First-principles data

Within GLLB-SC, SiO2 in P6_222, no. 180 is found to have a computed smallest direct gap of 9.982 eV. Measurements on SiO2 (P42/mnm) find an optical gap of 8.75 eV (single crystal, 290 K, optical absorption threshold).